DFT results

Q: What does r2SCAN give for D019 Ir3W?
A: The unit-cell parameter a is 5.520 Å, the lattice constant c is 4.404 Å, the crystallographic density D_x is 21.73 g cm⁻³, the average nearest-neighbor distance ⟨d_NN⟩ is 2.717 Å, the shortest bond length from W to its first coordination sphere is 2.720 Å and the distance from tungsten to the furthest atom in its first coordination sphere is 2.760 Å.
Measurements on it find a = 5.496, c = 4.39 Å (diffraction).

Task: estimate the r2SCAN+rVV10 result for ruthenium(III) iodide (space group No. 12).
Answer: near-Fermi-level density of states (DOS, window half-width ≈ 0.2 eV) 0.773 states/eV per atom, spin polarization near the Fermi level -85.46 %, modulus of rigidity (Hill average) 11.68 GPa, Young's modulus (Voigt–Reuss–Hill average) 28.44 GPa, largest atomic spin magnetic moment 0.652 Bohr magnetons and Poisson's ratio (Voigt–Reuss–Hill average) 0.218

Q: What does rev-vdW-DF2 give for CoI3 (space group No. 12)?
A: The theoretical band gap E_g is 0.51 eV.

Q: What does HSE06+D3 give for As2SO2 (space group No. 5) (+4.5% biaxial strain in (001), no Poisson relaxation)?
A: The electron band mass is 0.90 m_0.

Q: What does PBEsol give for AlRh3Pt (space group No. 44)?
A: The E_form is -0.38 eV/atom.

Q: What does HSE06 give for SnCa2Ba (space group No. 63) ((001)-plane biaxial strain: +0.8%)?
A: The volume per atom is 41.0 Å³ per atom.

Q: What does PBEsol give for Zr5Se4 (space group I4/m)?
A: The second-order elastic constant C33 is 153.4 GPa, the second-order elastic constant C44 is 55.63 GPa, the Poisson's ratio (Voigt–Reuss–Hill average) is 0.296, the polycrystalline P-wave velocity is 4.537 km/s, the transverse wave speed c_T in a polycrystalline solid is 2.444 km/s and the Debye temperature derived from elastic moduli is 292.4 K.

Task: estimate the r2SCAN result for Pd2Co (space group No. 62).
Answer: theoretical band gap E_g 0.00 eV

Q: What does LAK give for WVCN (space group No. 156)?
A: The near-Fermi-level density of states (DOS, window half-width ≈ 0.2 eV) is 0.537 states/eV per atom.

Task: estimate the r2SCAN result for Ti4ZrTe10 (space group No. 164).
Answer: near-Fermi-level density of states (DOS, window half-width ≈ 0.4 eV) 0.450 states/eV per atom

Task: estimate the PBEsol result for La4AsSe7 (space group No. 115) (remark: without LO-TO splitting).
Answer: maximum zone-center phonon frequency (no LO-TO splitting) 183 cm^-1

Task: estimate the PBEsol+SOC result for In3LiCo4 (space group No. 123).
Answer: near-Fermi-level density of states (DOS, window half-width ≈ 0.2 eV) 0.872 states/eV per atom, largest atomic spin magnetic moment 1.261 Bohr magnetons and maximum absolute m_orb over all atomic sites 0.105 Bohr magnetons